First-principles data

When InSnBi [No. 107] is calculated with PET-OMat-S (machine-learned potential) (remark: without LO-TO splitting), the highest zone-center phonon frequency is 101 cm-1.

When zinc-blende titanium nitride is calculated with DFT-HSE06 (remark: doubtful: it includes the strain energy of another functional's geometry), the formation energy is -1.57 eV/atom. In the lab, TiN (Fm-3m) shows a formation enthalpy of -338.1 kJ/mol (298 K).

When Li3TeS3F [No. 160] is calculated with SevenNet-l3i5 (machine-learned potential), the shear modulus (Hill average) is 6.03 GPa, the Young's modulus (Hill average) is 16.27 GPa, the elastic constant C11 is 42.78 GPa, the elastic constant C12 is 16.75 GPa, the elastic constant C13 is 6.07 GPa and the elastic constant C33 is 26.57 GPa.

We ran PET-OMat-S (machine-learned potential) on TaCo4Al5 [No. 123] and found that its elastic constant C44 is 132.2 GPa, its Poisson's ratio (Hill average) is 0.259, its longitudinal speed of sound in a polycrystal is 6.421 km/s, its transverse speed of sound in a polycrystal is 3.663 km/s and its elastic Debye temperature is 520.8 K.

When Nb2RuTi3 [No. 194] is calculated with PET-OMat-S (machine-learned potential), the volume is 16.8 Å³/atom.

When Ag2SnGeSi2P6 [No. 1] (P1 site ordering, fraction of unlike pairs = 57%) is calculated with DFT (LDA) (remark: doubtful: it includes the strain energy of another functional's geometry), the energy relative to the P1 order with 71% unlike pairs is 1.670 meV/atom.

We ran MS-PBEl on BaCaMnO4 [I4mm] and found that its net magnetic moment is 0.00 μB/atom.

We ran HSE06+D3(BJ) on Hg3GeO4 [No. 1] (under biaxial strain of +0.75% in the (100) plane) and found that its calculated smallest direct gap is 3.244 eV.

When tin diselenide [No. 166] is calculated with rev-vdW-DF2, the volume is 26.2 Å³/atom. In the lab, SnSe2 (P-3m1) shows a volume of 25.64 Å³/atom (diffraction).

When UFe3B2 [No. 191] (under biaxial strain of +4.5% in the (0001) plane) is calculated with DFT-HSE06, the volume is 10.9 Å³/atom. In the lab, unstrained UFe3B2 (P6/mmm) shows a volume of 11.04 Å³/atom (diffraction).

We ran r2SCAN+D3(BJ) on Zr4SnTe10 [No. 12] and found that its volume is 31.3 Å³/atom.

When Nb4WMo3 [I4/mmm] (I4/mmm order with 42% unlike pairs) is calculated with DFT-r2SCAN, the density of states within about 0.4 eV of the Fermi level is 0.684 states/eV per atom and the energy relative to the P4/mmm order is 0.841 meV/atom.

When Lu3O8 [No. 189] is calculated with PBEsol+SOC, the density of states within about 0.4 eV of the Fermi level is 0.991 states/eV per atom.

We ran DFT-HSE06 on Zr6SiP2 [No. 189] and found that its density of states within about 0.2 eV of the Fermi level is 0.235 states/eV per atom.

We ran LAK on CrRuFeGa [No. 216] and found that its volume is 13.4 Å³/atom.

We ran MACE-MPA-0 (machine-learned potential) on CuIrNi2Al4 [No. 25] (remark: without LO-TO splitting) and found that its highest zone-center phonon frequency is 353 cm-1.

When tetrataenite (FeNi) (uniaxial [001] strain of +2.4%) is calculated with DFT-PBEsol, the lattice constant a is 2.451 Å, the lattice constant c is 3.609 Å, the density is 8.773 g/cm³, the mean distance to the nearest neighbour is 2.451 Å, the shortest distance from Ni to its first shell of neighbours is 2.451 Å and the longest distance from Ni to its first shell of neighbours is 2.502 Å. Experimentally, unstrained FeNi (tetrataenite, P4/mmm) has a = 2.533, c = 3.582 Å (X-ray diffraction) and a density of 8.28 g/cm³.

We ran vdW-DF2 on Cs2TlAlCl6 [No. 225] and found that its volume is 32.2 Å³/atom.

When Y5AgSe8 [No. 82] (applied [001]–[100] shear of +1.12%) is calculated with DFT-PBEsol, the median energy of the optical transitions is 3.980 eV, the energy relative to the unstrained cell is 0.261 meV/atom and the shear stress is 0.334 GPa.

When WTa2S4Se2 [No. 156] is calculated with r2SCAN+D3(BJ), the volume is 20.4 Å³/atom.

When IrCo2GeSi2 [No. 38] is calculated with DFT-HSE06 (remark: doubtful: it relaxed to a cell whose proportions differ from the given one's by over 8%), the calculated band gap is 0.00 eV.

When MnOsSi2 [P21] (at 3 GPa) is calculated with DFT-PBEsol, the volume is 12.1 Å³/atom.

We ran DFT-r2SCAN on Sr4Ag3Sn [Pmm2] (+2% biaxial strain in the (001) plane) and found that its volume is 33.4 Å³/atom.

When CsTl2NbSe4 [I-42m] is calculated with r2SCANh, the calculated band gap is 3.04 eV.

We ran mBEEF on InGa3BAs5 [No. 160] (pressure: 6 GPa) and found that its density of states within about 0.2 eV of the Fermi level is 0.024 states/eV per atom.

When Rb2SI4 [I4/mmm] (on the lattice of Rb2SBr4) is calculated with AM05, the hole mass (harmonic mean over directions) is 0.565 m_e.

We ran DFT-HSE06 on RhAgCuAl5 [No. 156] and found that its density of states within about 0.2 eV of the Fermi level is 0.241 states/eV per atom.

When HfTi3C3Si [No. 160] (+1% uniaxial deformation along [0001], cell otherwise fixed) is calculated with DFT-r2SCAN, the mean distance to the nearest neighbour is 2.222 Å, the shortest distance from Ti to its first shell of neighbours is 2.103 Å and the longest distance from Ti to its first shell of neighbours is 2.254 Å.

We ran v2-sregTM on PtNi4 [I4/mmm] (no spin) and found that its density of states within about 0.4 eV of the Fermi level is 1.963 states/eV per atom.

When wurtzite ZnTe [P63mc] (-2.4% biaxial strain in the (10-10) plane, other dimensions held) is calculated with TASK, the mean electron effective mass is 0.22 m_e. Experiment gives unstrained ZnTe (cubic, F-43m) an electron mass of 0.122 m_e.

We ran SG4 on NiHgC6N6 [No. 225] and found that its hole mass (harmonic mean over directions) is 1.112 m_e, its shear modulus (Hill average) is 5.96 GPa, its Young's modulus (Hill average) is 17.16 GPa, its elastic constant C11 is 61.04 GPa and its elastic constant C12 is 40.81 GPa.

When Fe4CoGa5 [No. 123] (+2% biaxial strain in (001), no Poisson relaxation) is calculated with DFT-PBEsol, the density of states within about 0.2 eV of the Fermi level is 1.009 states/eV per atom, the spin polarisation near the Fermi level is -68.41 %, the largest spin moment on one atom is 0.831 μB, the energy relative to the unstrained cell is 11.13 meV/atom and the mean in-plane stress, positive in tension is 7.743 GPa.